(111)-oriented Ca2GaNbO6 surface in #12, terminated by 2 O, with O beneath, from the bulk band edges; HSE06; VBM depth below vacuum 7.61 eV
SrCaSn2O6 in Pmn21, (010) surface, ending in 2 O over Ca, from the bulk band edges; r2SCAN; VBM depth below vacuum 7.16 eV
(100)-oriented LiCaGaN2 surface in #14, LiGa-terminated, with N beneath, from the bulk band edges; r2SCAN; VBM depth below vacuum 3.78 eV
(110)-oriented C6H2Cl4InN2S4 surface in #63, terminated by Cl (out of N2H2Cl), with 2 Cl (out of S2Cl2), In, 2 S (out of S2Cl2), N2H2 (out of N2H2Cl) and C4Cl beneath, from the bulk band edges; HSE06; VBM depth below vacuum 6.94 eV
CaAl2O4 in P21/c, (001) surface, ending in 2 O over O, from the bulk band edges; r2SCAN; VBM depth below vacuum 7.62 eV
(010)-oriented orthorhombic strontium stannate surface in #62, O-terminated, with Sn beneath, from the bulk band edges; HSE06; VBM depth below vacuum 6.89 eV; vs expt.: SrSnO3 (Pnma): ionisation energy 8.024 eV (film, 11 nm, in situ UPS)
(001)-oriented BaIn2P2 surface in #11, Ba-terminated, with In beneath, from the bulk band edges; r²SCAN+rVV10; VBM depth below vacuum 3.53 eV
(100)-oriented Tl6SCl4 surface in #128, terminated by Tl (out of TlCl2), with 2 Cl (out of TlCl2) and Tl beneath, from the bulk band edges; HSE06; VBM depth below vacuum 4.80 eV